Simulation summary

According to MS0, Mg2Sc6BO (Fm-3m) has a mean atomic volume of 20.0 Å3/atom.

At the SevenNet-l3i5+D3(BJ) (machine-learned potential) level, La3BiO3 (C2/m) shows a mean atomic volume of 22.4 Å3/atom.

According to PET-MAD-S 1.6 (machine-learned potential), Cs4TlF5 (I4) has a mean atomic volume of 26.0 Å3/atom.

At the PBEsol level, LaCu4In (F-43m) shows a mean atomic volume of 16.2 Å3/atom.

According to MACE-MPA-0 (machine-learned potential), Nb3Pt4 (I4/mmm) has a mean atomic volume of 16.8 Å3/atom.

According to r2SCAN+D3(BJ), Ba2SiS4 (Ama2) has a mean atomic volume of 28.0 Å3/atom.

According to LDA+U, titanium nitride iodide (P4/nmm) has a mean atomic volume of 18.5 Å3/atom. Measurements on TiNI (Pmmn) find a volume of 20.68 Å³/atom (diffraction).

At the MACE-MPA-0 (machine-learned potential) level, Li2CdSnBr6 (R3) (-0.75% biaxial strain in the (10-10) plane) shows a mean atomic volume of 28.4 Å3/atom.

According to r²SCAN, PtTiCuAl (P42/mmc) has a mean atomic volume of 14.1 Å3/atom.

At the r2SCAN+SOC level, CuAl4 (R-3m) shows a mean atomic volume of 14.9 Å3/atom.

At the LDA level, NaCuC2 (P4/mmm) shows a mean atomic volume of 16.2 Å3/atom.

According to HSE03, Sc4CS2 (Cmmm) has a mean atomic volume of 18.2 Å3/atom.

According to r²SCAN, YSc3Ga2N6 (P2/m) has a mean atomic volume of 11.4 Å3/atom.

According to HISS, ordered SrZn0.5Cd1.5GaSi (C2) has a mean atomic volume of 22.0 Å3/atom.

At the PBEsol+D3(BJ) level, Rb2SrCdCl6 (Fm-3m) shows a mean atomic volume of 30.1 Å3/atom.

According to PBEsol, PtAu4 (I4/m) (-1.5% biaxial strain in the (100) plane) has a mean atomic volume of 16.4 Å3/atom.

According to r²SCAN, Zn3PI3 (Pm) (-2.4% uniaxial strain along [100]) has a mean atomic volume of 29.6 Å3/atom.

At the r2SCAN+rVV10 level, TiIrCoGe (I-4m2) shows a mean atomic volume of 13.2 Å3/atom.

According to vdW-DF3-opt1, Sr2TlInCl2Br4 (Pm) has a mean atomic volume of 32.6 Å3/atom.

At the MS0 level, ordered Mo0.5W0.5Se3 (P4/n) shows a mean atomic volume of 30.6 Å3/atom.

According to OFR2, ordered Si1.5Ge0.5C3 (Cm) (-1.5% biaxial strain in the (100) plane) has a mean atomic volume of 10.0 Å3/atom.

According to PET-OMat-S (machine-learned potential), Ti6NiAs2 (P-62m) has a mean atomic volume of 15.8 Å3/atom.

According to rVV10, Sn3PtS4Se2Te2 (P1) has a mean atomic volume of 25.6 Å3/atom.

At the HSE06 level, Ba2Zn2SiIn (P-6m2) shows a mean atomic volume of 30.3 Å3/atom.

At the SG4 level, Cu2CdGeSeTe3 (Cm) (+1.5% biaxial strain in the (001) plane) shows a mean atomic volume of 26.7 Å3/atom.

At the PET-OMat-S (machine-learned potential) level, RuCoNiAl3 (P4mm) (-2% biaxial strain in the (001) plane) shows a mean atomic volume of 12.2 Å3/atom.

According to HSE06, Li3AgSi2O6 (P21) has a mean atomic volume of 11.0 Å3/atom.

According to r²SCAN, Ca2AuO2Br (R-3m) (-1.5% biaxial strain in the (0001) plane) has a mean atomic volume of 19.4 Å3/atom.

At the SevenNet-l3i5 (machine-learned potential) level, Sc3GaO6 (P-3m1) shows a mean atomic volume of 12.3 Å3/atom.

According to PBEsol, ordered GaP0.8Sb0.2 (I-4m2) has a mean atomic volume of 21.6 Å3/atom.

At the PBE0 level, Sc2InBN4 (Pm) shows a mean atomic volume of 12.3 Å3/atom.

At the PBEsol level, Y4Zr2CN5 (C2/m) shows a mean atomic volume of 13.6 Å3/atom.